First-principles data

ordered ZnSe0.25Te0.75 (P3m1)
functional: DFT (PBEsol)
bulk modulus: 53 GPa

Cs3CoBr5 (I4/mcm), -2% biaxial strain in the (001) plane
functional: DFT (PBE)
average volume per atom: 40.7 Å³ per atom
experiment: unstrained Cs3CoBr5 (I4/mcm): volume 37.39 Å³/atom (diffraction)

Ga2PSb (P-4m2)
functional: MACE-MPA-0 (machine-learned potential)
elastic modulus C44: 46.28 GPa
isotropic Poisson ratio (VRH): 0.274
Vickers hardness predicted by an empirical model: 4.860 GPa
polycrystalline longitudinal sound velocity: 4.609 km s⁻¹
v_t (polycrystal): 2.574 km s⁻¹
elastic Debye temperature θ_D: 291.9 K

Mo7 Ta1 (C2/m), at 4 gigapascals
functional: r2SCAN meta-GGA
near-Fermi-level density of states (DOS, window half-width ≈ 0.2 eV): 0.505 states/eV per atom

Dy3Ni6Si2 (Im-3m)
functional: DFT (PBE)
average volume per atom: 15.2 Å³ per atom

Al4 Cu1 Ru1 (Cmmm)
functional: DFT-LDA
enthalpy of formation: -0.36 eV per atom

Ge2 Ni1 Zn1 Zr2 (Immm), (010)-plane biaxial strain: -2.4%, cell clamped out of plane
functional: DFT (PBE)
near-Fermi-level density of states (DOS, window half-width ≈ 0.2 eV): 0.415 states/eV per atom
elastic strain energy: 19.70 meV/atom
mean in-plane normal stress in the tension-positive convention: -8.275 GPa

Al2 Co1 Cu1 (P-6m2)
functional: DFT (PBE)
magnetic moment: 0.20 μB per atom

BaZrO3 (barium zirconium oxide) (I4/mcm), -1% [001] uniaxial strain
functional: DFT (PBEsol)
remark: without LO-TO splitting
highest phonon wavenumber at q = 0 (without LO–TO splitting): 801 cm-1
experiment: unstrained BaZrO3 (cubic perovskite, Pm-3m): highest zone-centre phonon 516 cm⁻¹ (single crystal, infrared reflectivity with Kramers-Kronig analysis)

Nb3 O8 W1 (P2/m), -3% [010] uniaxial strain
functional: DFT (PBEsol)
near-Fermi-level density of states (DOS, window half-width ≈ 0.4 eV): 0.398 states/eV per atom
σ (uniaxial, tension positive): -10.51 GPa

ordered Ga0.5Al0.5Bi (R3m)
functional: DFT (PBE)
elastic modulus C44: 18.93 GPa
isotropic Poisson ratio (VRH): 0.263
polycrystalline longitudinal sound velocity: 3.220 km s⁻¹
v_t (polycrystal): 1.827 km s⁻¹
elastic Debye temperature θ_D: 186.8 K

C1 Na1 Sb1 Ti2 (P4/mmm)
functional: rSCAN
average volume per atom: 16.4 Å³ per atom

Ru2IrNi (P3m1)
functional: PET-OMat-S (machine-learned potential)
elastic modulus C44: 98.70 GPa
isotropic Poisson ratio (VRH): 0.293
polycrystalline longitudinal sound velocity: 5.633 km s⁻¹
v_t (polycrystal): 3.048 km s⁻¹
elastic Debye temperature θ_D: 426.8 K

N2 Sr2 Zn1 (I4/mmm), +2% equibiaxial strain in (001)
functional: DFT (PBE)
remark: without LO-TO splitting
highest phonon wavenumber at q = 0 (without LO–TO splitting): 644 cm-1

C1 Si1 Ta1 V1 (R3m)
functional: PET-OMAD-S (machine-learned potential)
frequency of the lowest Γ-point optical mode (negative values denote imaginary frequencies): 137.9 cm-1

Mo1 N2 V1 (P-3m1), -2.4% equibiaxial strain in (0001)
functional: DFT (PBEsol)
lattice parameter a: 2.716 Å
lattice parameter c: 5.506 Å
ρ: 8.259 g/cm^3
average distance from each atom to its closest neighbor: 2.060 Å
min. N–1NN distance: 2.033 Å
maximum distance from N to its first-shell neighbors: 2.141 Å

Cu1 In8 Mn2 Zn1 (P422)
functional: DFT (PBE)
ρ: 7.650 g/cm^3
average distance from each atom to its closest neighbor: 2.803 Å
lattice parameter a: 6.741 Å
lattice parameter c: 5.528 Å
average Zn-site bond length (10 nearest neighbors): 2.882 Å

Co1 Mo3 Ru6 (P3m1), -1.5% equibiaxial strain in (0001)
functional: DFT (PBEsol)
magnetic moment: 0.13 μB per atom

Cd1 Mg2 O5 Zn2 (R3m)
functional: DFT (PBE)
calculated E_g (direct): 0.705 eV

BAs (boron monoarsenide) (P63/mmc)
functional: GFN1-xTB (tight binding)
average volume per atom: 17.2 Å³ per atom
experiment: BAs (F-43m): volume 13.63 Å³/atom (diffraction)

wurtzite ZnO (P63mc), +3% shear strain between [11-20] and [0001]
functional: DFT-LDA
remark: doubtful
static dielectric constant: 9.7
experiment: unstrained ZnO (P63mc): static permittivity 8.5 (300 K)

SnSe2 (stannic selenide), sheet
functional: HSE06 hybrid DFT
calculated E_g (direct): 1.873 eV

AgAl (R-3m), on the lattice of InAl
functional: PW91
near-Fermi-level density of states (DOS, window half-width ≈ 0.2 eV): 0.413 states/eV per atom
⟨v_F⟩: 10.09 10⁵ m/s

As2 Ga4 N1 P1 (I-4), +2% equibiaxial strain in (001)
functional: DFT (PBEsol)
remark: doubtful: the gap is so narrow that the bands may be inverted
average electron effective mass: 0.04 mₑ

GaSbN2 (P3m1), on the lattice of GaAlN2
functional: DFT-LDA
near-Fermi-level density of states (DOS, window half-width ≈ 0.2 eV): 0.303 states/eV per atom
⟨v_F⟩: 4.292 10⁵ m/s

La1 O6 Pb2 Ta1 (Amm2)
functional: SevenNet-0 (machine-learned potential)
average volume per atom: 18.5 Å³ per atom

Al1 B3 N4 (Pmm2), at 1.5 gigapascals
functional: PBE+D3(BJ)
average volume per atom: 9.5 Å³ per atom

C2 Si1 Zr1 (Cm), -1% [001] uniaxial strain
functional: DFT-LDA
calculated E_g (direct): 0.242 eV

In1 O3 Sc1 (P3m1)
functional: SevenNet-0 (machine-learned potential)
average volume per atom: 12.3 Å³ per atom

ordered W0.5Mo0.5Se2, sheet
functional: PET-MAD-S 1.6 (machine-learned potential)
remark: without LO-TO splitting
highest phonon wavenumber at q = 0 (without LO–TO splitting): 338 cm-1

TaRuS4 (P21/c), at 10 GPa
functional: DFT (PBE)
average volume per atom: 15.9 Å³ per atom

Ge1 Sc2 Te4 (R3m)
functional: DFT-LDA
average volume per atom: 27.2 Å³ per atom